DFT results

At the r²SCAN level, CdEr2S4 spinel shows an average volume per atom of 24.7 Å³/atom. When it is measured, the volume is 24.42 Å³/atom (diffraction).